At the PBE level, PbSnSe3 [R3m] shows a density of states within about 0.2 eV of the Fermi level of 0.283 states/eV per atom.
At the GFN1-xTB (tight binding) level, monoclinic NiCoSi4 [C2/m, monoclinic] (uniaxial strain ∥ [001]: +3%) shows a volume of 14 Å³ per atom.
At the PET-OMat-S (machine-learned potential) level, tetragonal AlZnMn2 [P4/mmm, tetragonal] (uniaxial strain ∥ [001]: -0.8%) shows a volume of 13 Å³ per atom.
According to GW (G0W0@PBE), trigonal Zn2MgS3 [P3m1, trigonal] has a calculated smallest direct gap of 3.584 eV.
At the PBEsol+U level, a 2D sheet of CrCoS2I2 (at the lattice parameters of CoCrS2Br2) shows a density of states within about 0.2 eV of the Fermi level of 0.273 states/eV per atom, a spin polarisation near the Fermi level of 68.54 % and a largest spin moment on one atom of 3.089 μB.
According to MACE-MPA-0+D3(BJ) (machine-learned potential), monoclinic BST50 (BaSrTi2O6) [Cm, monoclinic] ((001) plane strained biaxially by -2%) has a volume of 12 Å³ per atom.
At the r2SCAN level, wurtzite boron nitride shows a volume of 6 Å³ per atom. Experiment gives BN (F-43m) a volume of 5.91 Å³/atom (diffraction).
According to PBEsol, rhombohedral Nb2KNaO6 [R3, rhombohedral] has a volume of 13 Å³ per atom.
At the PBE level, orthorhombic PtNa2O3 [Fddd, orthorhombic] ((001) plane strained biaxially by -3%) shows a lattice constant a of 6.272 Å, a lattice constant b of 8.798 Å, a lattice constant c of 19.39 Å, a density of 7.177 g/cm³, a mean distance to the nearest neighbour of 2.135 Å and a shortest distance from O to its first shell of neighbours of 2.060 Å. When PtNa2O3 (Fddd) is measured, a = 6.282, b = 9.062, c = 18.838 Å (diffraction, on the paper's own axes).
At the PBEsol level, antifluorite Mg2Sn [Fm-3m] (at 2 GPa) shows a volume of 24 Å³ per atom. In experiments on Mg2Sn (Fm-3m) at ambient pressure, the volume is 25.73 Å³/atom (diffraction).
At the PBEsol level, cubic In2PdLi [Fm-3m, cubic] shows a density of states within about 0.2 eV of the Fermi level of 0.262 states/eV per atom and a mean Fermi velocity of 10.41 10⁵ m/s.
According to MS2, a 2D sheet of GaInS2 (remark: doubtful) has an electron affinity of 4.3 eV.
According to PBE, orthorhombic ScLa3O6 [Amm2, orthorhombic] has a volume of 16 Å³ per atom.
According to PBE+rVV10L, hexagonal SnCdLi [P6_3/mmc, hexagonal] (at the lattice parameters of LiMgSn) (remark: doubtful) has a density of states within about 0.2 eV of the Fermi level of 0.444 states/eV per atom.
According to PBEsol, Ni4AgCuSn2 [R-3m] has a density of states within about 0.2 eV of the Fermi level of 0.525 states/eV per atom.
According to PBE, rhombohedral thallium arsenic selenide (Tl3AsSe3) [R3m, rhombohedral] (remark: doubtful) has a mean electronic relative permittivity of 10.39 and a long-wavelength refractive index (mean over directions) of 3.224. In the lab, it shows a refractive index of 3.15 (single crystal, at 3390 nm, light polarisation listed as perpendicular, [100] acoustic wave).
According to WC, tetragonal InLiBr2 [P4/mmm, tetragonal] has a calculated band gap of 1.1 eV.
According to HSE06, orthorhombic SnSiO4 [Cmmm, orthorhombic] ((010) biaxial strain, ε_∥ = +1.5%, ε_⊥ = 0) has a calculated smallest direct gap of 3.253 eV.
At the LDA level, SC16 GaAs [Pa-3] (remark: doubtful; without LO-TO splitting) shows a top optical phonon of 258 cm⁻¹. Measurements on GaAs (F-43m) find a highest zone-centre phonon of 268.2 cm⁻¹ (far-infrared ellipsometry).
According to PBE, cubic AlGaO3 [Pm-3m, cubic] has a density of states within about 0.2 eV of the Fermi level of 0.449 states/eV per atom.
At the WC level, hexagonal TlNaO [P6_3mc, hexagonal] ((0001) plane strained biaxially by +0.5%) shows a hole mass (harmonic mean over directions) of 1.570 m_e.
At the PBEsol level, AsTe3 [R3m] shows a density of states within about 0.2 eV of the Fermi level of 0.596 states/eV per atom.
At the MACE-MPA-0 (machine-learned potential) level, rhombohedral ZnPd2Lu4Mg [R-3m, rhombohedral] ((0001) biaxial strain, ε_∥ = +2.4%, ε_⊥ = 0) shows an energy relative to the unstrained cell of 12.99 meV/atom and a mean in-plane stress, positive in tension of 3.705 GPa.
At the PET-OMat-S (machine-learned potential) level, cubic CdNi4Ce [F-43m, cubic] (uniaxial strain ∥ [001]: +0.75%) (remark: without LO-TO splitting) shows a top optical phonon of 286 cm⁻¹.